Computed values

Task: estimate the DFT-LDA result for GaAs ((110) biaxial strain, ε = -1.5%) (remark: without LO-TO splitting).
Answer: highest optical phonon frequency at Γ 282 1/cm
As measured, unstrained GaAs (F-43m) has a highest zone-centre phonon of 269 cm⁻¹ (far-infrared ellipsometry).